PET-MAD-S 1.6 (machine-learned potential) predicts that monoclinic Co₃NiSi₈ [C2/m, #12] (-2.4% uniaxial strain along [001]) has a volume of 12 Å³/atom.
DFT-LDA predicts that Ge3SiO8 [Cc] has a volume of 9 Å³/atom.
r²SCAN predicts that PtCu3 [C2/m] (-2.25% biaxial strain in the (100) plane) has a volume of 12 Å³/atom.
GGA-PBE gives cubic zinc telluride (-1.6% uniaxial strain along [001]) a volume of 29 Å³/atom. Experiment gives unstrained ZnTe (F-43m) a volume of 28.08 Å³/atom (diffraction).
PET-OMat-S (machine-learned potential) predicts that MoFe2Al [Fm-3m] (remark: not the ground state) has a volume of 12 Å³/atom.
DFT-LDA predicts that orthorhombic HFeSe₂ [Pnnm, #58] (+4.5% biaxial strain in the (100) plane) has a volume of 14 Å³/atom.
r²SCAN predicts that orthorhombic Pb₃Sn₃STe₅ [Pmmm, #47] has a volume of 32 Å³/atom.
PET-OMat-S+D3(BJ) (machine-learned potential) gives CuPt-ordered In₀.₅Ga₀.₅P (-3.6% biaxial strain in the (10-10) plane) a volume of 22 Å³/atom.
PET-OMAD-S (machine-learned potential) gives hexagonal barium sulfide (BaS) [P6₃/mmc, #194] (started as NiAs type) a volume of 32 Å³/atom. As measured, BaS (Fm-3m) has a volume of 32.58 Å³/atom (diffraction).
BLYP gives orthorhombic ordered Mg₀.₂₅Hg₀.₅Zn₀.₂₅O [Pmmm, #47] (at 16 GPa) a volume of 12 Å³/atom.
r²SCAN predicts that tetragonal IrRh [P4/mmm, #123] (-2.25% biaxial strain in the (001) plane) has a volume of 14 Å³/atom.
PBE+D3(BJ) predicts that ZrSnSSe3 [P3m1] (+1% biaxial strain in the (0001) plane) has a volume of 25 Å³/atom.